Simulation summary

DFT (PBEsol) run on ordered CaHf1.5Zr0.5Ir2 (C222) finished: bulk elastic modulus = 131 GPa
DFT (PBEsol) run on AgPd2S3 (P-3m1) finished: elastic constant C44 = 19.87 GPa, Hill-averaged Poisson ratio = 0.363, polycrystalline P-wave velocity = 3.918 km/s, transverse acoustic velocity vT in polycrystalline form = 1.815 km/s, Debye temperature from elastic constants = 233.9 K
HSE06 hybrid DFT run on Mg2La2Au2Si3Ge (C2) finished: DOS within ~0.2 eV of EF = 0.295 states/eV per atom
HSE12s run on ordered In0.25Al0.25Ga0.5P0.75As0.25 (Pm) finished: theoretical minimum direct band gap = 1.983 eV
vdW-DF3-opt2 run on ordered Rb0.5Li0.5AgTe (P-3m1) finished: atomic volume = 27.4 Å3/atom
DFT (PBEsol) run on GdLaN2 (R-3m) finished: atomic volume = 16.5 Å3/atom
DFT (PBEsol) run on K2PtS2 (Cmc21) finished: min. optical phonon freq. at Γ (imag. as negative) = 21.31 cm⁻¹, average ε∞ = 5.418, directionally averaged long-wavelength refractive index = 2.328
PET-OMat-S (machine-learned potential) run on InMgRh2 (P4/mmm) finished: bulk elastic modulus = 129 GPa
DFT (PBEsol) run on Ge6S3Se2Te (C2/m) finished: enthalpy of formation = -0.22 eV atom⁻¹
PET-OMat-S (machine-learned potential) run on IrTa (Cmcm) finished: bulk elastic modulus = 256 GPa
DD-RSH-CAM run on ordered CaI1.25Cl0.75 (Cm) finished: theoretical band-gap energy = 6.60 eV
rev-vdW-DF2 run on SnTaS3Se (P3m1) finished: DOS within ~0.2 eV of EF = 0.372 states/eV per atom
WC run on AgBiSr (P63mc) finished: atomic volume = 28.3 Å3/atom; vs observed: AgBiSr (P63/mmc): volume = 29.10 Å³/atom (diffraction)
OFR2 run on In4AlSb5 (R3m) (remark: doubtful: the gap is so narrow that the bands may be inverted) finished: electron effective mass = 0.02 m₀
SevenNet-0 (machine-learned potential) run on AgCsTe (P63/mmc) finished: elastic constant C44 = 5.07 GPa, Hill-averaged Poisson ratio = 0.292, polycrystalline P-wave velocity = 2.323 km/s, transverse acoustic velocity vT in polycrystalline form = 1.259 km/s, Debye temperature from elastic constants = 122.5 K
DFT (PBEsol) run on RhSn2 (I4/mcm) finished: maximum zone-centre vibrational frequency of the computational cell = 234.6 cm⁻¹
DFT (PBEsol) run on CuNb2OS5 (P1), uniaxial [010] strain of +1.5% finished: min. optical phonon freq. at Γ (imag. as negative) = 77.69 cm⁻¹
rev-vdW-DF2 run on Au3N (Pm-3m) finished: min. optical phonon freq. at Γ (imag. as negative) = -30.83 cm⁻¹
HSE06 hybrid DFT run on Au2BaMgZn2 (P-3m1), lattice fixed to that of BaMgAu2Al2 finished: DOS within ~0.2 eV of EF = 0.408 states/eV per atom
r2SCAN meta-GGA run on ordered Mg0.25Zn0.75S0.75Se0.25 (Cm) finished: average ε∞ = 5.177, directionally averaged long-wavelength refractive index = 2.275
r2SCAN meta-GGA run on Nb4B2SnSe (P-6m2) finished: DOS within ~0.2 eV of EF = 0.358 states/eV per atom
DFT (PBEsol) run on HfSeTe (F-43m) finished: G_VRH = 20.10 GPa, Hill Young's modulus EH = 50.92 GPa, elastic constant C11 = 58.51 GPa, elastic constant C12 = 25.27 GPa, elastic constant C44 = 22.83 GPa, Hill-averaged Poisson ratio = 0.267
r2SCAN+D3(BJ) run on GaAl3As3Sb (R3m) finished: atomic volume = 24.1 Å3/atom
HISS run on NiSiZr (Imma) finished: theoretical band-gap energy = 0.00 eV